DFT results

Formula & Space group & Method & Result & experimental value \\
\hline
Zr8Nb2Sb7 & P-31m & PBEsol, from the Fermi surface & average plasma frequency 2.20 eV & - \\
chalcopyrite copper iron sulfide & - & r2SCAN & theoretical density 4.23 g/cm³; energy relative to competing phases -82 meV per atom; cohesive energy of the solid 4.16 eV atom⁻¹ & density = 4.088 g/cm³ (chalcopyrite, at STP) \\
CsSrPSeS3 & Pnma, No. 62 & r2SCAN+rVV10 & theoretical density 3.52 g/cm³; cohesive energy of the solid 3.96 eV atom⁻¹ & - \\
CaCoGeH & P4/nmm & r2SCAN & theoretical density 4.77 g/cm³; energy relative to competing phases 34 meV per atom; cohesive energy of the solid 3.73 eV atom⁻¹; DOS at the Fermi level 0.27 per eV per atom & - \\
PdV2O6 & P2/m, No. 10 & r2SCAN & total magnetic moment per atom 0.00 μ_B/atom & - \\
Rb2SrZnBi2 & I-4m2, No. 119 & HSE06 & formation energy per atom -0.37 eV atom⁻¹ & - \\
cobalt antimonate & P-31m, No. 162 & r2SCAN+U & atomic volume 11.6 A^3/atom & CoSb2O6 (P42/mnm): volume = 11.14 Å³/atom (diffraction) \\
CaCu2Ge2 & I4/mmm & r2SCAN, from the Fermi surface & average plasma frequency 6.01 eV & - \\